First-principles data

Crystal, Symmetry, Case, experiment, Method, Result
PrRuO3, Pnma, -, -, DFT-r2SCAN, bulk modulus 198 GPa
rhombohedral CsInAl2Br8, R-3, -, -, DFT-HSE06, computed least direct gap 4.45 eV; computed band gap with spin-orbit coupling 4.37 eV
tetragonal La2YMg, P4mm, -, -, DFT-r2SCAN, states at the Fermi level 0.88 per eV per atom
cubic Cr3RhN, Pm-3m, -, -, DFT-r2SCAN, field gradient Vzz (N) -0.21 ×10²¹ V/m²; field gradient's asymmetry (N) 0.00; quadrupole coupling size (N) 0.104 MHz; highest NQR line (N) 0.078 MHz
MnSnO4, I-4m2, -, -, r2SCAN+U, states at the Fermi level per eV per atom of its element (Mn 3d) 0.001; states at the Fermi level per eV per atom of its element (Sn 5s) 0.00; states at the Fermi level per eV per atom of its element (Sn 5p) 0.001; states at the Fermi level per eV per atom of its element (O 2p) 0.024
monoclinic ordered BaI1.5Br0.5, C2/m, -, -, r2SCAN+rVV10, "electrons per atom (filled shells, Ba 5p) 6.0; band centre from the valence band top (filled shells, Ba 5p) -11.99 eV; electrons per atom (filled shells, I 5p) 5.7; band centre from the valence band top (filled shells, I 5p) -0.87 eV; electrons per atom (filled shells, Br 4p) 5.8; band centre from the valence band top (filled shells, Br 4p) -2.07 eV"
brannerite-type ZnV2O6, -, -, "bulk modulus 129 GPa (monoclinic ambient phase, 300 K, high-pressure synchrotron powder XRD); ZnV2O6 (C2): density 4350 kg/m³", DFT-r2SCAN, shear modulus 37.5 GPa; Young's modulus 93.2 GPa; Poisson ratio 0.24; density 4.36 g/cm³; hydrostatic bulk modulus 28.2 GPa; universal anisotropy index 5.7
tetragonal RaYCuFeO5, P4mm, -, -, DFT-HSE06, computed band gap 2.63 eV
BaPd2Sb2, I4/mmm, 121Sb Mössbauer spectrum, -, r2SCAN+rVV10, mean isomer shift against InSb 0.25 mm/s
CrPO4, Pnma, -, -, r2SCAN+U, bulk modulus 90 GPa
orthorhombic Zr2CoRh, Pmc2_1, -, -, DFT-r2SCAN, resistivity times mean free path along worst axis 35.4 ×10⁻¹⁶ Ω m²
MnNi5As, P4/mmm, -, -, DFT-r2SCAN, absorption of a small sphere in water (400 to 700 nm) 15 μm²/μm³; absorption of a small sphere in water (700 to 1350 nm) 3.9 μm²/μm³
monoclinic Sb2Te3, C2/m, -, -, r2SCAN+rVV10, mean electron mass 0.17 electron masses
rhombohedral YCo2Ga, R-3m, -, -, DFT-r2SCAN, mean Bader charge (Y) 1.65 e; mean Bader charge (Co) -0.63 e; mean Bader charge (Ga) -0.39 e
tetragonal BaIn6Ge2, P4/mmm, -, -, DFT-r2SCAN, mean interband ε2 from 800 to 2500 nm 67
tetragonal Pd4CuInP, P4/mmm, -, -, DFT-r2SCAN, interband ε2 (3 eV) 10; interband ε2 (5 eV) 6.3
orthorhombic CoNiGa2, Cmcm, -, -, DFT-r2SCAN, absorption of a small sphere in water (400 to 700 nm) 19 μm²/μm³; absorption of a small sphere in water (700 to 1350 nm) 8.7 μm²/μm³
monoclinic K2Os3VO12, Cm, -, -, DFT-r2SCAN, computed band gap 0.00 eV
orthorhombic Ca2RhPtSn4, Amm2, -, -, DFT-r2SCAN, colour CIELAB (L*) 76; colour CIELAB (a*) -1; colour CIELAB (b*) 0.00; colour CIELAB (C*) 1
monoclinic ordered Hf2Te2.5S0.5, C2/m, -, -, r2SCAN+rVV10, unscreened plasma energy of free electrons 2.63 eV; least unscreened plasma energy over polarisations 0.77 eV; lowest plasmon 18.58 eV; sunlight absorbed by an opaque piece 54 %; daylight through a 10 nm film 25 %; width of hyperbolic range 0.39 eV
Ni2AlO2(BO3), Pbam, -, -, r2SCAN+U, computed band gap 3.57 eV
Ca2IrPtSn4, Amm2, -, -, DFT-r2SCAN, shear modulus 37.8 GPa; Young's modulus 97.4 GPa; Poisson ratio 0.29; density 8.65 g/cm³; hydrostatic bulk modulus 73.7 GPa; universal anisotropy index 0.99
monoclinic Ba4Pd4Si3, C2/c, -, -, DFT-r2SCAN, "electrons per atom (filled shells, Ba 5p) 6.0; band centre from the Fermi level (filled shells, Ba 5p) -14.05 eV; electrons per atom (filled shells, Pd 4d) 9.4; band centre from the Fermi level (filled shells, Pd 4d) -3.45 eV; electrons per atom (filled shells, Si 3p) 3.4; band centre from the Fermi level (filled shells, Si 3p) -2.47 eV"
BaGa4O7, Pmn21, -, -, DFT-r2SCAN, gap slope with pressure 10.6 meV/GPa; computed gap slope with log volume -0.44 eV; computed least direct gap slope with log volume -0.44 eV; hydrostatic bulk modulus 41.7 GPa